Cd2Zn3S4Se (space group R3m, No. 160), at 0.5 GPa
functional: DFT-PBEsol
atomic volume: 21.9 Å³/atom

Ni6BGa2 (space group P-62m, No. 189)
functional: DFT-PBE
Fermi-level density of states: 0.674 states/eV per atom

InGaAl2N4 (space group Pm, No. 6)
functional: GW (G₀W₀@PBE)
theoretical VBM–CBM gap: 2.81 eV

SnOS (space group P213)
functional: DFT-PBEsol
atomic volume: 15.7 Å³/atom

La8NiAl3 (space group P63mc, No. 186)
functional: DFT-PBE
atomic volume: 29.5 Å³/atom

Ag2HfWS6 (space group R3, No. 146)
functional: HSE06@PBE
theoretical E_g^dir: 1.265 eV

TiVO4 (space group Pmn21, No. 31)
functional: DFT-PBE
atomic volume: 10.4 Å³/atom

Al2TeSe (space group R3m, No. 160)
functional: DFT (LDA)
ΔE_f: -0.47 eV/atom

LuCr4Al8 (space group I4/mmm), at 4 GPa
functional: SevenNet-l3i5 (machine-learned potential)
atomic volume: 14.8 Å³/atom

SnZn3O4 (space group P3m1, No. 156)
functional: DFT-PBE
remark: doubtful: the gap is so narrow that the bands may be inverted
electron band mass: 0.20 m_e

InGa2Sb3 (space group C2221, No. 20)
functional: MACE-MPA-0 (machine-learned potential)
atomic volume: 31.8 Å³/atom

SnS (space group P63/mmc, No. 194)
functional: PET-MAD-S 1.6 (machine-learned potential)
ΔE_f: -0.36 eV/atom
lab value: SnS (Pnma): formation enthalpy -100 kJ/mol (298 K)

Cu (space group Fm-3m)
functional: revPBE
atomic volume: 12.3 Å³/atom
lab value: volume 11.81 Å³/atom (diffraction)

NiAs-type MoN (space group P63/mmc), +4.5% shear strain between [1-100] and [11-20]
functional: DFT-PBEsol
density of electronic states g(E) within roughly 0.2 eV on either side of the Fermi level: 0.480 states/eV per atom
mean carrier speed at the Fermi energy: 6.886 10⁵ m/s
energy relative to the unstrained structure: 12.99 meV/atom
tangential stress: 9.454 GPa

TiSiC2 (space group Cm, No. 8)
functional: DFT-PBE
hole eff. mass (directional harmonic avg.): 0.872 m_e

GaAlBi2 (space group P-4m2, No. 115), +2% uniaxial strain along [001]
functional: DFT (LDA)
softest optical mode frequency at q = 0 (negative if unstable): 37.29 cm^-1